DFT (PBEsol) predicts that orthorhombic TaRe₂Mo₂P₅ (space group Amm2) has a density of states within about 0.2 eV of the Fermi level of 0.513 states/eV per atom.
DFT (PBE) predicts that hexagonal Hg₂Bi (space group P6/mmm) (remark: doubtful) has a density of states within about 0.2 eV of the Fermi level of 0.483 states/eV per atom.
BLYP predicts that orthorhombic FeCoPdMn (space group Pmmm) has a density of states within about 0.2 eV of the Fermi level of 1.606 states/eV per atom, a mean Fermi velocity of 2.550 10⁵ m/s, a spin polarisation near the Fermi level of 16.73 % and a largest spin moment on one atom of 2.181 μB.
revPBE predicts that cubic CoPb₂TeO₆ (remark: not the ground state) has a density of states within about 0.2 eV of the Fermi level of 0.720 states/eV per atom, a spin polarisation near the Fermi level of -98.01 % and a largest spin moment on one atom of 2.541 μB. Experimentally, CoPb2TeO6 (P21/c) has an ordered moment of 2.43 μB (for Co, at 5 K, by neutron diffraction, on a powder).